First-principles data

Formula; Space group; Case; Method; Remark; Result; measured
VRh4Pt4; I4/mmm; (110) surface, 5.8 Å film; DFT (PBEsol); -; WF 5.26 eV; -
TaMo₂S₃Se₃; Cm, #8; freestanding sheet, 2 layers thick; r2SCAN+rVV10; doubtful; WF 5.74 eV; -
Ag3AsS4; I-42m; -; hybrid DFT (HSE06); -; calculated energy band gap 1.56 eV; -
Li₂BeSi; Imm2, #44; -; DFT (PBEsol); -; "polycrystalline shear modulus in the Voigt-Reuss-Hill approximation 63.33 GPa; modulus of elasticity (Hill average) 144.0 GPa; Voigt-Reuss-Hill Poisson ratio ν_VRH 0.137; polycrystalline longitudinal sound velocity 9.156 km/s; polycrystalline shear wave velocity 5.937 km/s; Debye temperature Θ_D from the average sound velocity 852.2 K"; -
TiRhPtPd; P-1, #2; -; DFT (PBEsol); -; "density of states within about 0.4 eV of the Fermi energy 0.621 states/eV per atom; polycrystalline shear modulus in the Voigt-Reuss-Hill approximation 122.3 GPa; modulus of elasticity (Hill average) 314.9 GPa; Voigt-Reuss-Hill Poisson ratio ν_VRH 0.287; polycrystalline longitudinal sound velocity 5.580 km/s; polycrystalline shear wave velocity 3.051 km/s"; -
Pt₂NiGe₄; R-3m, #166; (11-20) slab, 7.8 Å thick film; hybrid DFT (HSE06); -; WF 4.73 eV; -
ThCr2Si2-type BaRu2As2; I4/mmm; -; WC; -; calculated energy band gap 0.00 eV; band gap = 0 eV (a metal, no gap)
CrPt; P4/mmm; (101) surface, 10.8 Å film; DFT (PBEsol); "not the ground state; doubtful"; "density of states within about 0.2 eV of the Fermi energy 1.072 states/eV per atom; spin polarisation of the electronic states near the Fermi level 9.76 %; highest spin magnetic moment among all atomic sites 2.554 μB"; -
MoIr₂; I4₁/amd, #141; (101) slab, 7.6 Å thick film; rev-vdW-DF2; -; WF 5.16 eV; -
Zr₂Mo₂C₃; R3m, #160; -; PET-OMAD-S (machine-learned potential); -; lowest zone-centre optic mode frequency (negative when imaginary) 73.23 1/cm; -
Ir3CoSi2; Pmc21; (110) surface, 10.4 Å film; DFT (r2SCAN); doubtful: it includes the strain energy of another functional's geometry; surface energy γ 2.30 J m-2; -
MgCdSSe; P3m1, #156; -; DFT (r2SCAN); -; "calculated widest band gap in the vicinity of the Fermi level 2.246 eV; calculated energy separation between the highest filled and lowest empty states 2.246 eV"; -
Sc₆ZnBi₂; P-62m, #189; -; mBEEF; -; density of states within about 0.4 eV of the Fermi energy 1.160 states/eV per atom; -
Li₄UO₅; I4/m, #87; (110) slab, 9.5 Å thick film; TASK; -; E_vac − E_VBM 5.42 eV; -
TiSi; Cmmm, #65; Vac_Si⁰ defect, 32-atom host supercell; BEEF-vdW; -; density of states within about 0.4 eV of the Fermi energy 0.682 states/eV per atom; -
Co₂CuSn₄; R-3m, #166; (0001) slab, 8.7 Å thick film; DFT (PBEsol); -; WF 4.18 eV; -